Simulation summary

- BaSnF4 (barium tin fluoride) (space group Amm2): GGA-PBEsol volume 18.6 A^3/atom
- Ba3InO (barium indium oxide) (space group Pm-3m): SevenNet-0 (machine-learned potential) (remark: without LO-TO splitting) highest Γ-point phonon frequency 179 cm⁻¹
- Ta-Ir-Rh-In compound TaIrRhIn (space group I-4m2), with the lattice vectors of ZrIrRhIn: GGA-PBEsol (remark: doubtful) free-carrier plasma energy in the ab plane 2.444 eV
- Mg6SnO8 (space group Fm-3m): PET-OMAD-S (machine-learned potential) volume 10.4 A^3/atom
- Mg-Al-In compound MgAlIn2 (space group I-4m2), (001)-plane biaxial strain: +3%, cell clamped out of plane: TM (remark: doubtful) E(ε) − E(0) 13.19 meV per atom
- PtNO2F6 (space group Cmmm): BLYP+SOC calculated band gap 0.00 eV
- Ba2SeH2 (space group I4/mmm), (100)-plane biaxial strain: +1%, cell clamped out of plane: HISS (remark: without LO-TO splitting) highest Γ-point phonon frequency 866 cm⁻¹
- GeSi2 (space group P3m1), ε = +2.4% along [0001], all other strain components zero: r²SCAN calculated band gap 0.69 eV
- Cu-Pt-Ni compound Cu2PtNi (space group Pmmm), with the lattice vectors of Ru2PtNi: vdW-DF-C09 (remark: doubtful: the average over energy may be far from the value at the Fermi level itself, and can even change the other way) DOS near EF (about ±0.2 eV) 1.367 states/eV per atom
- SnZnSeTe (space group Pm): GGA-PBEsol lowest Γ-point phonon frequency excluding acoustic modes (imaginary reported as negative) 39.15 cm⁻¹
- BaScS2F (space group P4/mmm): GGA-PBEsol εs 25.4
- TiO2(B) (space group C2/m): SCAN0 calculated band gap 5.45 eV [measured: band gap = 3.0 eV (TiO2 (B), n-type)]
- Hf4ZrTiN4 (space group P2/m): SevenNet-0 (machine-learned potential) shear modulus (VRH average) 43.86 GPa, Young's modulus (Voigt–Reuss–Hill average) 122.5 GPa, frequency of the highest optical mode at Γ in the computed cell 553.9 cm⁻¹, formation energy referenced to the R-3m phases of Hf2ZrN2 and Hf2TiN2 13.98 meV per atom, Poisson's ratio (Voigt–Reuss–Hill average) 0.396, longitudinal wave velocity of the polycrystalline aggregate 4.800 km s⁻¹
- CsMnAs (cesium manganese arsenide) (space group P4/nmm): r2SCAN+D3(BJ) (remark: not the ground state; doubtful: it relaxed to a cell whose proportions differ from the given one's by over 8%) DOS near EF (about ±0.2 eV) 0.234 states/eV per atom, spin polarisation of the electronic states near the Fermi level 18.68 %, maximum local spin moment 4.411 μ_B [measured: ordered moment = 4.07 μB (powder, for Mn, 10 K, neutron diffraction)]
- α-ThSi2-type LaGe2 (space group I41/amd), +1% uniaxial strain along [001]: r²SCAN lowest Γ-point phonon frequency excluding acoustic modes (imaginary reported as negative) 59.18 cm⁻¹
- Sc-Pd-Zn compound Sc2PdZn (space group P4/mmm): optB88-vdW DOS near EF (about ±0.4 eV) 0.756 states/eV per atom
- LaYTa2O8 (lanthanum yttrium tantalum oxide) (space group P2), -2.4% (001) biaxial strain: r²SCAN (remark: without LO-TO splitting) highest Γ-point phonon frequency 825 cm⁻¹
- half-Heusler TiIrAs: PET-OMAD-S+D3(BJ) (machine-learned potential) bulk elastic modulus 216 GPa
- AgMnO2 (silver manganese oxide) (space group C2/m), -2% (100) biaxial strain: r²SCAN (remark: not the ground state) length of lattice vector a 5.625 Å, b-axis lattice constant 2.838 Å, unit-cell parameter c 6.220 Å, D_calc 6.575 g/cm3, mean NN distance 1.959 Å, d_min(O–first shell) 1.917 Å
- Y2ScCu2AgO6 (space group C2): MACE-MPA-0+D3(BJ) (machine-learned potential) S-wave velocity of the polycrystalline material 2.552 km s⁻¹, ΘD (elastic) 347.1 K
- Sc2InN3 (scandium indium nitride) (space group Immm), ε = +3% along [100], all other strain components zero: r²SCAN mean NN distance 2.265 Å, d_min(Sc–first shell) 2.255 Å, longest Sc–X distance (X = first-shell neighbor) 2.321 Å
- Sr2Na2AsPO8 (space group Amm2): r²SCAN average electronic part of the relative permittivity 2.630, n_avg (long-wavelength limit, mean over directions) 1.622
- Mg2BC2 (space group I4/mmm): PET-OMat-S (machine-learned potential) ΔHf 0.20 eV atom⁻¹
- Sc6RhP2 (space group P-62m): GGA-PBEsol volume 18.6 A^3/atom